Q: What does SevenNet-0 (machine-learned potential) give for Ga2AlN2Sb [P3m1]?
A: The lowest zone-centre optic mode frequency (negative when imaginary) is 23.06 cm⁻¹.

Q: What does PBEsol give for Pd2Ni2AuIn5 [Pm]?
A: The shortest Ni–X distance (X in the first shell) is 2.608 Å and the longest Ni–neighbour distance in the first coordination sphere is 3.180 Å.

Task: estimate the r2SCAN result for germanium carbide [P3m1].
Answer: lattice parameter a 3.226 Å, lattice parameter c 13.21 Å, density ρ 5.902 g/cc, average nearest-neighbor distance 1.976 Å, shortest Ge–X distance (X in the first shell) 1.976 Å and longest Ge–neighbour distance in the first coordination sphere 1.986 Å

Q: What does PBEsol give for α-molybdenum monoboride ((001) biaxial strain, ε = -2.4%)?
A: The calculated Eg is 0.00 eV.
Experiment gives unstrained MoB (α, I41/amd) a band gap of 0 eV (metallic, no gap).

Q: What does PBEsol give for marcasite-type copper diselenide ((001) biaxial strain, ε = +0.8%)?
A: The density of states within about 0.2 eV of the Fermi energy is 0.481 states/eV per atom, the total energy per atom referenced to zero strain is 0.889 meV per atom and the mean in-plane stress (negative in compression) is 1.002 GPa.

Task: estimate the r2SCAN result for Ti2InN MAX phase (+3% [0001] uniaxial strain).
Answer: density of states within about 0.2 eV of the Fermi energy 0.470 states/eV per atom, total energy per atom referenced to zero strain 7.478 meV per atom and σ_uniaxial (tensile > 0) 6.025 GPa

Q: What does PBE+D3(BJ) give for TaSnS4 [P2/m]?
A: The ΔEf is -0.80 eV/atom.

Q: What does PET-MAD-S 1.6 (machine-learned potential) give for CaCd4La [F-43m]?
A: The average volume per atom is 25.3 Å³/atom.

Q: What does r2SCAN give for BaCaTi2O6 [P4/mmm] (+4.5% biaxial strain in the (110) plane)?
A: The relative change in the (110) interplanar spacing is -2.530 %.

Task: estimate the revPBE result for an isolated sheet of phosphorus (biaxially strained in plane by -1.6%).
Answer: calculated Eg 0.86 eV

Q: What does PBE+D3(BJ) give for cadmium chloride [Fm-3m]?
A: The density ρ is 4.409 g/cc, the average nearest-neighbor distance is 2.820 Å, the lattice parameter a is 6.512 Å and the shortest Cd nearest-neighbor distance is 2.820 Å.
Experiment gives CdCl2 (R-3m) a density of 4.047 g/cm³ (298 K, specific gravity).

Q: What does PBEsol give for an isolated sheet of ordered In0.75Ga0.25Se?
A: The calculated Eg (direct) is 1.730 eV.

Task: estimate the PBEsol result for Ba2LaCu2InO7 [Pmm2].
Answer: calculated Eg 0.00 eV

Task: estimate the PBEsol result for La3Al [Pm-3m] (same cell size and shape as La3Sn) (remark: doubtful).
Answer: ⟨vF⟩ 3.058 10⁵ m/s

Q: What does r2SCAN give for CsH2PO4 [P21/m]?
A: The average volume per atom is 14.5 Å³/atom.
When it is measured, the volume is 14.67 Å³/atom (diffraction).

Task: estimate the r²SCAN+D3(BJ) result for α-beryllium chloride ((100) biaxial strain, ε = -2%) (remark: without LO-TO splitting).
Answer: highest Γ-point phonon frequency 711 cm⁻¹

Task: estimate the MACE-MPA-0 (machine-learned potential) result for GaAl2B3As6 [P3m1].
Answer: average volume per atom 18.6 Å³/atom

Q: What does MS2 give for NiAs-type niobium monosulfide [P63/mmc] ((0001) biaxial strain, ε = +3%)?
A: The density of states within about 0.2 eV of the Fermi energy is 0.628 states/eV per atom, the ⟨vF⟩ is 5.713 10⁵ m/s, the total energy per atom referenced to zero strain is 22.11 meV per atom and the mean in-plane stress (negative in compression) is 7.774 GPa.

Task: estimate the rigid-ion Morse (force field) result for alumina [R3m] (+2.4% [0001] uniaxial strain).
Answer: total energy per atom referenced to zero strain 4.551 meV per atom and σ_uniaxial (tensile > 0) 6.694 GPa

Task: estimate the WC result for CdCu [Amm2] (same cell size and shape as AuCu).
Answer: density of states within about 0.2 eV of the Fermi energy 0.301 states/eV per atom and ⟨vF⟩ 12.46 10⁵ m/s

Q: What does PET-OMAD-S (machine-learned potential) give for Zn2SeTe [R3m] (remark: without LO-TO splitting)?
A: The highest Γ-point phonon frequency is 211 cm⁻¹.

Q: What does PET-MAD-S 1.6 (machine-learned potential) give for ordered PbSe0.25Te0.75 [R-3m] (ε = +3% along [11-20], all other strain components zero)?
A: The total energy per atom referenced to zero strain is 6.038 meV per atom and the σ_uniaxial (tensile > 0) is 1.863 GPa.

Q: What does rev-vdW-DF2 give for B3N2P [P-6m2]?
A: The average volume per atom is 11.4 Å³/atom.

Q: What does SevenNet-0+D3(BJ) (machine-learned potential) give for GaSe [P-6m2]?
A: The average volume per atom is 24.8 Å³/atom.
Experiment gives GaSe (P-6m2) a volume of 24.14 Å³/atom (diffraction).